Simulation summary

compound & symmetry & case & theory & remark & result & lab value \\
\hline
Po$_{3}$TeCl$_{4}$ & Cm & - & LDA & doubtful: it relaxed to a cell whose proportions differ from the given one's by over 8% & heat of formation -0.5 eV atom⁻¹ & - \\
L12 TiIr3 & Pm-3m & -2% biaxial strain in the (111) plane & r²SCAN & - & atomic volume 14 Å3/atom & unstrained TiIr3 (Pm-3m): volume = 14.36 Å³/atom (diffraction) \\
Mg$_{3}$HgTe$_{4}$ & P$\bar{4}$3m & at 4 GPa & GGA-PBEsol & - & atomic volume 31 Å3/atom & - \\
PdSn$_{2}$ & Fm$\bar{3}$m & - & vdW-DF2 & without LO-TO splitting & highest Γ-point phonon frequency 104 1/cm & - \\
La2ZnHfO6 & R-3 & on the lattice of La2ZnPtO6 & r²SCAN & without LO-TO splitting & highest Γ-point phonon frequency 762 1/cm & - \\
Sc2Te3 & R-3c & - & GGA-PBEsol & - & atomic volume 29 Å3/atom & Sc2Te3 (Fddd): volume = 29.41 Å³/atom (298 K, diffraction) \\
MgTe & R3m & +0.5% equibiaxial strain in (0001) & PET-OMat-S (machine-learned potential) & - & directionally averaged lattice thermal conductivity κ$_{L}$ at 300 K 11.00 W/(m K); κ$_{L}$ perpendicular to c at 300 K 11.10 W/(m K); κ$_{ph}$ ∥ c at 300 K 10.80 W/(m K); isotropic average of the lattice thermal conductivity tensor at 300 K in the absence of isotopic disorder 11.42 W/(m K) & - \\
AuPS$_{2}$ & Pm & +1% equibiaxial strain in (100) & PET-MAD-S 1.6+D3(BJ) (machine-learned potential) & - & frequency of the lowest Γ-point optical mode (negative values denote imaginary frequencies) 93.32 1/cm & - \\